DFT results

According to r2SCAN, Be1 Ru2 Ta1 (Fm3̄m) has a shear elastic modulus of 85 GPa and a Young's modulus E of 230 GPa.
At the PBEsol level, B2 Co1 Ni1 Ta2 (Pmc2₁) shows a shear elastic modulus of 179 GPa and a Young's modulus E of 447 GPa.
According to r2SCAN, Al1 La1 O6 Sc1 Y1 (P4₂) has a shear elastic modulus of 97 GPa and a Young's modulus E of 247 GPa.
At the PBEsol level, ScTi3V4W4B8C4 (Amm2) shows a shear elastic modulus of 185 GPa and a Young's modulus E of 458 GPa.
At the PBEsol level, Ga2 Ir3 Zn1 (P4/mmm) shows a shear elastic modulus of 101 GPa and a Young's modulus E of 267 GPa.
According to r2SCAN, Na2AlSi3ON5 (Pc) has a shear elastic modulus of 108 GPa and a Young's modulus E of 269 GPa.
According to r2SCAN, ordered Ga₀.₂₅Al₀.₇₅P (P4̄3m) has a shear elastic modulus of 53 GPa and a Young's modulus E of 133 GPa.
At the r2SCAN level, Cu2 La2 O1 Zr2 (I4/mmm) shows a shear elastic modulus of 35 GPa and a Young's modulus E of 93 GPa.
According to r2SCAN, ordered CaMg₀.₅Cd₀.₅ZrTiO₆ (P4₂) has a shear elastic modulus of 96 GPa and a Young's modulus E of 246 GPa.
At the r2SCAN level, Co1 Ge2 Zr6 (P6̄2m) shows a shear elastic modulus of 53 GPa and a Young's modulus E of 140 GPa.
According to r2SCAN, Ta1 W3 (Fm3̄m) has a shear elastic modulus of 128 GPa and a Young's modulus E of 335 GPa.
At the r2SCAN+rVV10 level, Br1 C1 La2 (R3̄m) shows a shear elastic modulus of 34 GPa and a Young's modulus E of 88 GPa.
Measurements on CuAl2 (I4/mcm) find a shear modulus of 41.4 GPa (4.2 K, ultrasonic pulse-echo) and a Young's modulus of 105 GPa (body-centred tetragonal). At the r2SCAN level, C16 copper dialuminide shows a shear elastic modulus of 43 GPa and a Young's modulus E of 114 GPa.
At the r2SCAN+U level, Cu1 O3 Ta1 (C2/m) shows a shear elastic modulus of 31 GPa and a Young's modulus E of 80 GPa.
At the r2SCAN level, Pt3In2 (P63/mmc) shows a shear elastic modulus of 64 GPa and a Young's modulus E of 166 GPa.
At the r2SCAN level, NaMgZnAlS4 (I-4) shows a shear elastic modulus of 20 GPa and a Young's modulus E of 53 GPa.
At the r2SCAN level, VW3C4 (P63/mmc) shows a shear elastic modulus of 249 GPa and a Young's modulus E of 612 GPa.
According to r2SCAN, copper(I) tetracyanoborate (P4̄3m) has a shear elastic modulus of 7 GPa and a Young's modulus E of 21 GPa.
According to r2SCAN, Al1 C6 O2 Ta6 (P4̄m2) has a shear elastic modulus of 188 GPa and a Young's modulus E of 463 GPa.
Measurements on HfO2 (P21/c) find a shear modulus of 109.2 GPa (powder, sonic resonance at room temperature). Measurements on HfO2 (phase not stated) find a Young's modulus of 220 GPa. At the r2SCAN level, fluorite hafnium(IV) oxide shows a shear elastic modulus of 123 GPa and a Young's modulus E of 321 GPa.
At the r2SCAN level, Cu1 Na1 S7 Si3 (P3₁) shows a shear elastic modulus of 21 GPa and a Young's modulus E of 52 GPa.
Experiment gives ZrAl3 (tetragonal, I4/mmm) a Young's modulus of 196 GPa. According to r2SCAN, L12 zirconium trialuminide (Pm3̄m) has a shear elastic modulus of 73 GPa and a Young's modulus E of 180 GPa.
According to r2SCAN, MgV3Si2O8 (R-3m) has a shear elastic modulus of 112 GPa and a Young's modulus E of 283 GPa.
At the r2SCAN level, Al2 O6 Te1 (P4₂/mnm) shows a shear elastic modulus of 147 GPa and a Young's modulus E of 362 GPa.
At the r2SCAN level, ordered ZnTe₀.₁₂₅Se₀.₂₅S₀.₆₂₅ (I4̄) shows a shear elastic modulus of 33 GPa and a Young's modulus E of 85 GPa.
At the r2SCAN level, Ba4 O12 Pb1 Sn1 Ti2 (P4/mmm) shows a shear elastic modulus of 98 GPa and a Young's modulus E of 245 GPa.
According to r2SCAN, Nb2 P1 S1 (Imm2) has a shear elastic modulus of 122 GPa and a Young's modulus E of 302 GPa.
At the r2SCAN level, Zn2SiO5 (Imm2) shows a shear elastic modulus of 32 GPa and a Young's modulus E of 87 GPa.
According to r2SCAN+rVV10, Sc2 Te3 Y1 (P6₃/mmc) has a shear elastic modulus of 43 GPa and a Young's modulus E of 105 GPa.
At the r2SCAN level, Co1 Fe1 Mn2 Ni2 (P4mm) shows a shear elastic modulus of 80 GPa and a Young's modulus E of 206 GPa.
According to r2SCAN, In3 Sn1 Te4 Zr4 (Pmmm) has a shear elastic modulus of 53 GPa and a Young's modulus E of 132 GPa.
According to r2SCAN, Ta4NiP (I422) has a shear elastic modulus of 145 GPa and a Young's modulus E of 362 GPa.